La5Bi4S (Immm) / r²SCAN+rVV10 / field gradient Vzz (S): -1.52 ×10²¹ V/m² / field gradient's asymmetry (S): 0.55 / quadrupole coupling size (S): 2.55 MHz / highest NQR line (S): 1.34 MHz
Ti2NbGe (titanium niobium germanide) (P4/mmm) / r²SCAN / field gradient Vzz (Ti): -4.34 ×10²¹ V/m² / field gradient's asymmetry (Ti): 0.09 / quadrupole coupling size (Ti): 25.9 MHz / highest NQR line (Ti): 5.56 MHz / field gradient Vzz (Nb): -6.31 ×10²¹ V/m² / field gradient's asymmetry (Nb): 0.00
ZrVCr (Imma) / r²SCAN / interband ε2 (0.5 eV): 76 / interband ε2 (0.75 eV): 46 / interband ε2 (1 eV): 39 / interband ε2 (1.25 eV): 42 / interband ε2 (1.5 eV): 42 / interband ε2 (2 eV): 28
Zr-Ti-Cu compound Zr3TiCu2 (P4mm) / r²SCAN / unscreened plasma energy of free electrons: 3.24 eV / least unscreened plasma energy over polarisations: 2.61 eV / lowest plasmon: 15.62 eV / plasmonic quality −ε1/ε2 at 633 nm: 0.05 / sunlight absorbed by an opaque piece: 38 % / daylight through a 10 nm film: 17 %
Ba-Ni-Pt compound Ba2NiPt (R3m) / r²SCAN+rVV10 / resistivity times mean free path along worst axis: 39.8 ×10⁻¹⁶ Ω m² / spin polarisation of current: -31 %
Ce-Mg-Ni compound Ce2MgNi2 (P4/mbm) / r²SCAN / elastic constant (C11): 97.2 GPa / elastic constant (C12): 55.7 GPa / elastic constant (C13): 53.1 GPa / elastic constant (C33): 91.2 GPa / elastic constant (C44): 30.7 GPa / elastic constant (C66): 34.4 GPa
titanium(IV) sulfide (TiS2) (P6_3mc) / HSE06 / calculated band gap: 0.72 eV; vs experiment: TiS2 (C6 (CdI2 type), P-3m1): optical gap = 0.7 eV (298 K, near-stoichiometric, slightly Ti-rich)
Y-Cu-Zn compound YCuZn (P-6m2) / r²SCAN / elastic constant (C11): 132 GPa / elastic constant (C12): 78.8 GPa / elastic constant (C13): 60.1 GPa / elastic constant (C33): 88.0 GPa / elastic constant (C44): 26.2 GPa
Eu2GeMoO8 (I-4) / r²SCAN / field gradient Vzz (Ge): 2.62 ×10²¹ V/m² / field gradient's asymmetry (Ge): 0.00 / quadrupole coupling size (Ge): 12.4 MHz / highest NQR line (Ge): 2.07 MHz / field gradient Vzz (Mo): 10.6 ×10²¹ V/m² / field gradient's asymmetry (Mo): 0.00
Sc-Pd-In compound Sc2Pd3In2 (R-3m) / r²SCAN / calculated band gap: 0.00 eV
La2PdPt2Sn3Yb (Amm2) / r²SCAN / states at the Fermi level per eV per atom of its element (Sn 5s): 0.029 / states at the Fermi level per eV per atom of its element (Sn 5p): 0.25
Rb2LiVO4 (rubidium lithium vanadium oxide) (Cmc2_1) / r²SCAN / r2SCAN gap without the coupling: 4.39 eV; vs experiment: optical gap = 3.8 eV (at an unstated temperature, by diffuse reflectance, on a polycrystalline sample)
Hf-Mo-In compound Hf4MoIn3 (P4/mmm) / r²SCAN / resistivity times mean free path along worst axis: 86.4 ×10⁻¹⁶ Ω m²
C3SSe4Y8 (R-3m) / r²SCAN / absorption of a small sphere in water (400 to 700 nm): 13 μm²/μm³ / absorption of a small sphere in water (700 to 1350 nm): 11 μm²/μm³
LaPdCrO6 (lanthanum palladium chromium oxide) (P-31c) / r²SCAN / electron mass (in the ab plane): 2.5 m_e / electron mass (along c): 2.8 m_e
Hf6FeTe2 (hafnium iron telluride) (P-62m) / r²SCAN / field gradient Vzz (Fe): 7.44 ×10²¹ V/m² / field gradient's asymmetry (Fe): 0.00 / field gradient Vzz (Te): -11.5 ×10²¹ V/m² / field gradient's asymmetry (Te): 0.00